First-principles data

PBEsol run on Co2SiGe [C2/m, monoclinic], (2,2) superlattice finished: average volume per atom = 12.1 Å^3/atom
HSE06+D3(BJ) run on SnHgSe2, two-dimensional structure, 2L, θ = 180°, Se atop Sn (remark: doubtful) finished: ionization potential (IP) = 4.34 eV
r2SCAN+rVV10 run on NiPtO4 [P-3m1, trigonal], (1,1) superlattice finished: crystallographic density D_x = 8.280 g/cm^3, nearest-neighbor distance averaged over all atoms = 1.958 Å, lattice parameter a = 2.962 Å, cell length c = 8.387 Å, average distance from Ni to its 6 nearest neighbors = 1.916 Å, average distance from Pt to its 6 nearest neighbors = 2.000 Å
GLLB-SC run on Mg2ZnCdSSe3 [Cm], 2 + 2 superlattice finished: electron band mass = 0.17 mₑ
LDA run on Cd2OTe [I-42d, tetragonal] finished: electronic density of states near the Fermi level (within about 0.4 eV) = 0.210 states/eV per atom
r2SCAN+SOC run on Hf2Ti2In2AlGa [Pmm2], 2 + 2 superlattice finished: formation energy = -0.36 eV per atom
HSE03 run on ZnCdC2N4 [P-3m1, trigonal], (3,3) superlattice finished: calculated bandgap energy = 3.28 eV
HSE06 run on Ca2Mg2TaNbN6 [C2], 1 + 1 superlattice finished: crystallographic density D_x = 4.839 g/cm^3, nearest-neighbor distance averaged over all atoms = 2.057 Å, lattice parameter a = 9.960 Å, unit-cell parameter b = 6.470 Å, cell length c = 5.823 Å, β (conventional cell) = 117.1 °
PBEsol run on ZrGaSn2 [I4/mmm, tetragonal] finished: formation energy = -0.31 eV per atom
r2SCAN+rVV10 run on SnGeTe2, two-dimensional structure (remark: doubtful) finished: ionization potential (IP) = 4.91 eV
LDA run on Mn2Co4SiGe [P4/mmm, tetragonal], (1,1) superlattice finished: average volume per atom = 10.7 Å^3/atom
LDA run on Sr2Ag2AsBi [P3m1, trigonal] finished: electronic density of states near the Fermi level (within about 0.4 eV) = 0.124 states/eV per atom
r2SCAN run on Ba4Pt2AuZn [P-6m2] finished: electronic density of states near the Fermi level (within about 0.4 eV) = 0.711 states/eV per atom
HSE06 run on KTaO3 [Pm-3m] (remark: doubtful: two programs disagree under PBEsol) finished: calculated bandgap energy = 3.47 eV [expt.: band gap 3.65 eV (perovskite, cubic, 77 K, second of two analyses, Faraday effect)]
PBEsol run on SrCaAg [Cmcm, orthorhombic] finished: formation energy = -0.14 eV per atom
OFR2 run on MgTaPtAu [P4mm, tetragonal], (3,3) superlattice finished: average volume per atom = 16.3 Å^3/atom
LDA (VWN) run on L12 FePt3 [Pm-3m] (remark: not the ground state) finished: magnetization M = 1.03 μB/atom [expt.: Fe0.25Pt0.75 (alloy, Fm-3m): saturation moment per atom 0.94 μB (4.2 K, magnetization)]
rev-vdW-DF2 run on InHSe [P-1, triclinic] finished: electron band mass = 0.23 mₑ
PET-OMAD-S (machine-learned potential) run on LiMgYAg [Pmm2], 2 + 2 superlattice finished: Hill-averaged shear modulus G_H = 12.03 GPa, E_VRH = 33.20 GPa, ν (Hill average) = 0.380, longitudinal wave speed c_L in a polycrystal = 3.712 km s⁻¹, transverse sound velocity v_t of the polycrystalline aggregate = 1.631 km s⁻¹, θ_D^el = 198.9 K
LDA run on LaRuGe [P4/nmm, tetragonal] finished: electronic density of states near the Fermi level (within about 0.4 eV) = 0.711 states/eV per atom
MACE-MPA-0 (machine-learned potential) run on Mg2PdAl [P63/mmc] finished: formation energy = -0.49 eV per atom
SOGGA run on Ba2Mg2BiSbH2 [P21/m, monoclinic], (2,2) superlattice finished: formation energy = -0.69 eV per atom
PBEsol run on Ge2HfZrO6 [Pc], 2 + 2 superlattice (remark: doubtful) finished: hole conductivity effective mass (directional harmonic mean) = 1.692 mₑ
WC run on Sc2Se3, two-dimensional structure, two monolayers in the same orientation, selenium above selenium finished: calculated bandgap energy = 1.35 eV
PBEsol run on L12 CrPt3 [Pm-3m, cubic] finished: calculated bandgap energy = 0.00 eV
LDA run on ZnGa2Se2S2 [P-42m], 2 + 2 superlattice (remark: doubtful: it includes the strain energy of another functional's geometry) finished: formation energy = -0.69 eV per atom
rSCAN run on Hf2Sc4CuAu [Pmmm, orthorhombic], (1,1) superlattice finished: electronic density of states near the Fermi level (within about 0.4 eV) = 1.083 states/eV per atom
PET-OMat-S (machine-learned potential) run on TiSnS4 [Imma, orthorhombic], (1,1) superlattice finished: Hill-averaged shear modulus G_H = 25.52 GPa, E_VRH = 63.24 GPa, largest normal-mode wavenumber at the simulation cell's Brillouin-zone center = 336.7 cm⁻¹, ν (Hill average) = 0.239, longitudinal wave speed c_L in a polycrystal = 4.513 km s⁻¹, transverse sound velocity v_t of the polycrystalline aggregate = 2.643 km s⁻¹
PBEsol run on Zr2C [P-3m1] finished: average volume per atom = 16.9 Å^3/atom
PBEsol run on Hf4Ir3Rh3 [Cmme, orthorhombic], (2,2) superlattice finished: average volume per atom = 16.4 Å^3/atom
PBEsol run on KNaYb2Se4 [P-6m2, hexagonal], (1,1) superlattice finished: electron band mass = 0.48 mₑ
MACE-MPA-0 (machine-learned potential) run on Cu2As2SeS [P21/c, monoclinic], (2,2) superlattice finished: formation energy = -0.15 eV per atom